1. Pt4SeS7 [P3m1]: PBE+D3(BJ) (remark: doubtful: it relaxed to a cell whose proportions differ from the given one's by over 8%) volume 17.6 Å³/atom
2. In2GaAs2Sb [Cm]: DFT-PBEsol volume 28.2 Å³/atom
3. SnRuPb2O6 [I4/m]: DFT-PBE volume 13.4 Å³/atom
4. rhombohedral GeSe [R3m]: DFT (LDA) volume 21.2 Å³/atom [experimental value: GeSe (Pnma): volume 22.91 Å³/atom (diffraction)]
5. SiSe2 [I-42d]: DFT-PBEsol volume 25.4 Å³/atom [experimental value: SiSe2 (Ibam): volume 28.25 Å³/atom (diffraction)]
6. Zn2TeSe [Cm]: PET-OMAD-S (machine-learned potential) volume 25.1 Å³/atom
7. CrNbC2 [P-6m2]: DFT-r2SCAN volume 9.9 Å³/atom
8. AlGaIn2Sb4 [Cm]: PET-OMAD-S+D3(BJ) (machine-learned potential) volume 30.4 Å³/atom
9. CuPt-ordered AlInP2 [R3m]: MACE-MPA-0+D3(BJ) (machine-learned potential) volume 22.9 Å³/atom
10. Ti2SrBaO6 [I4mm]: MACE-MPA-0 (machine-learned potential) volume 12.9 Å³/atom
11. Sn4SSe2Te [Pmmm]: DFT-PBE volume 28.1 Å³/atom
12. B1 CdS: vdW-DF2 volume 23.0 Å³/atom [experimental value: CdS (F-43m): volume 24.81 Å³/atom (diffraction)]
13. HfZn2GeO6 [R3]: DFT-PBE volume 10.9 Å³/atom
14. HfSrSb6 [P4/mmm]: DFT (LDA) volume 26.0 Å³/atom
15. HgCdSSe [P3m1]: DFT-PBE volume 28.3 Å³/atom
16. ferroelectric TaLiO3: PET-MAD-S 1.6 (machine-learned potential) volume 10.5 Å³/atom [experimental value: volume 10.56 Å³/atom (diffraction)]
17. ilmenite NaSbO3 [R-3]: DFT-r2SCAN volume 12.9 Å³/atom [experimental value: volume 12.92 Å³/atom (diffraction)]
18. ThCr2Si2-type SrCo2P2 [I4/mmm]: DFT-PBEsol volume 16.0 Å³/atom [experimental value: volume 16.71 Å³/atom (diffraction)]
19. K2PbPCl [Cmmm]: PBE+D3 (remark: doubtful: the k-mesh, or the interpolation on it, may be too coarse) volume 33.9 Å³/atom
20. GaCu3 [P63/mmc]: PW91 volume 12.7 Å³/atom
21. BaCsI3 [Pnma]: WC volume 47.4 Å³/atom
22. HfSSe [C2/m]: PET-OMat-S+D3(BJ) (machine-learned potential) volume 23.1 Å³/atom
23. SnPbSTe [R3m]: DFT-PBE volume 30.0 Å³/atom
24. K4SnSiO6 [P21/m]: DFT (LDA) volume 15.0 Å³/atom